First-principles data

formula & symmetry & system & method & remark & result & measured \\
\hline
Mg3Sc3Rh2 & P-62m & neutral Sc vacancy, 24-atom cell & r2SCAN+SOC & - & electronic density of states near the Fermi level (within about 0.4 eV) 0.668 states/eV per atom & - \\
Rh4Co5 & I4/mmm & (100) surface, 7.7 Å film & HSE06 & doubtful: it includes the strain energy of another functional's geometry & surface energy γ 2.16 J/m² & - \\
Zr$_3$Au & P4/mmm, no. 123 & Ni substituting for Au, 1/8 substitution & r2SCAN & - & a 3.238 Å; lattice parameter c 8.150 Å; doped-site bond distance d$_{avg}$, averaged over the 12 nearest neighbours 3.012 Å; relative change in mean atomic volume -0.927 % & - \\
SrS & P6$_3$/mmc, no. 194 & - & HSE06 & - & mean atomic volume 27.5 Å³ per atom & SrS (Fm-3m): volume = 27.14 Å³/atom (diffraction) \\
(0 1 0) PdIrTe$_3$ surface & Cmc2$_1$, no. 36 & film 10.4 angstroms in thickness & PET-OMat-S (machine-learned potential) & - & surface energy γ 0.52 J/m² & - \\
MgLa$_2$Ir$_3$Ge$_4$ & C222, no. 21 & Sb substituting for Ge (site 1 of 3), 1/12 substitution & r2SCAN+SOC & - & electronic density of states near the Fermi level (within about 0.4 eV) 0.520 states/eV per atom & - \\
ScSeS & C2/m, no. 12 & - & PET-MAD-S 1.6 (machine-learned potential) & - & Hill shear modulus 27.22 GPa; E$_{VRH}$ 68.02 GPa; Voigt-Reuss-Hill Poisson ratio ν$_{VRH}$ 0.249; polycrystalline longitudinal sound velocity 4.620 km s⁻¹; aggregate shear-wave velocity V$_S$ 2.669 km s⁻¹; θ$_D$ from elastic constants 312.0 K & - \\
ScIrGa & Pnma, no. 62 & Zn substituting for Ga, 1/8 substitution & HSE06 & - & substitution energy E$_{sub}$ 0.81 eV & - \\
(1 1 1) Sc$_3$Sn surface & Pm$\bar{3}$m, no. 221 & film 10.3 angstroms in thickness & rev-vdW-DF2 & - & calculated band gap E$_g$ 0.00 eV & - \\
Ti$_4$Al & C2/c, no. 15 & Sn substituting for Al, 1/6 substitution & PET-OMat-S (machine-learned potential) & - & substitution energy E$_{sub}$ -0.22 eV & - \\
LaTi$_2$O$_6$ & I$\bar{4}$2m, no. 121 & - & LDA & - & electronic density of states near the Fermi level (within about 0.4 eV) 0.510 states/eV per atom & - \\
(0 0 1) CoCu$_8$ surface & I4/mmm, no. 139 & film 7.1 angstroms in thickness & MACE-MPA-0 (machine-learned potential) & - & surface energy γ 1.50 J/m² & - \\
(11$\bar{2}$0) SrPtGa surface & P$\bar{6}$m2, no. 187 & film 8.6 angstroms in thickness & HSE06 & - & calculated band gap E$_g$ 0.00 eV & - \\
K$_2$MgSnTe$_4$ & I$\bar{4}$2m, no. 121 & - & HSE06 & - & calculated band gap E$_g$ 1.76 eV & - \\
CsRbAg$_6$Te$_3$S & Cm, no. 8 & - & MACE-MPA-0 (machine-learned potential) & - & mean atomic volume 37.4 Å³ per atom & - \\
(1 0 0) Be$_4$B surface & P4/nmm, no. 129 & film 10.0 angstroms in thickness & PBEsol & - & surface energy γ 2.21 J/m² & - \\
CoHfF$_6$ & Fm$\bar{3}$m, no. 225 & Cu substituting for Co, 1/4 substitution & r2SCAN+rVV10 & doubtful: the run may have ended in a false, metastable or unconverged electronic or spin state & substitution energy E$_{sub}$ 0.77 eV & - \\
CoI3 & C2/m & sheet, 1 layer & rVV10 & - & calculated E$_g$^dir 0.831 eV & - \\
Mg$_4$Ag$_3$ & R$\bar{3}$, no. 148 & neutral vacancy on the Mg sublattice (next to 6 Ag and 8 Mg), 28-atom supercell & PBEsol & - & electronic density of states near the Fermi level (within about 0.4 eV) 0.318 states/eV per atom & - \\
(10$\bar{1}$1) Fe$_3$GaAl surface & R$\bar{3}$m, no. 166 & film 4.2 angstroms in thickness & PBEsol+DMFT & - & highest long-lived on-site d-electron moment in the paramagnetic (PM) phase 1.810 μB; maximum equal-time d-shell moment 2.307 μB & - \\
Pt$_2$PdSi$_4$ & R$\bar{3}$m, no. 166 & Ag substituting for Pt, 1/8 substitution & r2SCAN & - & electronic density of states near the Fermi level (within about 0.4 eV) 0.299 states/eV per atom & - \\
Na$_4$TiO$_4$ & P$\bar{1}$, no. 2 & neutral vacancy on the Na sublattice (site 1 of 4), 36-atom cell, μ$_i$ = μ$_i$(pure element) & r2SCAN & - & defect formation enthalpy ΔH$_f$ 4.31 eV & - \\
ScIn & P4/mmm, no. 123 & neutral vacancy on the Sc sublattice, 32-atom supercell & PBEsol & - & electronic density of states near the Fermi level (within about 0.4 eV) 0.843 states/eV per atom & - \\
2H-SiC & P63mc & Se substituting for C, 1 in 36 & LDA & doubtful & total magnetic moment per cell 0.000 μB & - \\
HgIn4As4Se & R3m & (11-20) surface, 4.3 Å film & r2SCAN & - & CBM depth below vacuum 3.57 eV & - \\
NiCu$_3$Ag$_3$Zn & Amm2, no. 38 & - & r2SCAN & - & density 9.594 g cm⁻³; average distance from each atom to its closest neighbor 2.609 Å; a 3.634 Å; length of lattice vector b 7.817 Å; lattice parameter c 7.778 Å; average distance d$_{avg}$ from Cu to the 12 nearest atoms 2.678 Å & - \\
(1 0 0) SrPd$_2$Sb$_2$ surface & P4/nmm, no. 129 & film 6.9 angstroms in thickness & HSE06 & - & electronic density of states near the Fermi level (within about 0.2 eV) 0.508 states/eV per atom & - \\
(0 1 0) Sc$_6$Ge$_2$PTe$_3$ surface & C2/m, no. 12 & film 5.9 angstroms in thickness & r2SCAN & - & average distance from each atom to its closest neighbor 2.711 Å; separation of the film's two opposite outermost atomic planes 4.302 Å; shortest interatomic contact 2.558 Å & - \\
(0 1 0) Ca$_2$N$_2$I surface & C2/c, no. 15 & film 8.1 angstroms in thickness & PBEsol & - & surface energy γ 0.55 J/m² & - \\
SiBi$_3$O$_7$ & P6$_3$, no. 173 & neutral vacancy on the Si sublattice, 44-atom cell, μ$_i$ = μ$_i$(pure element) & HSE06 & doubtful: it includes the strain energy of another functional's geometry & defect formation enthalpy ΔH$_f$ 8.93 eV & - \\
BaMgAu2Zn & C2 & - & r2SCAN & - & mean atomic volume 23.9 Å³ per atom & - \\
(1 0 0) TiRhCu$_2$ surface & I4/mmm, no. 139 & film 5.3 angstroms in thickness & r2SCAN & - & electronic density of states near the Fermi level (within about 0.2 eV) 0.729 states/eV per atom & - \\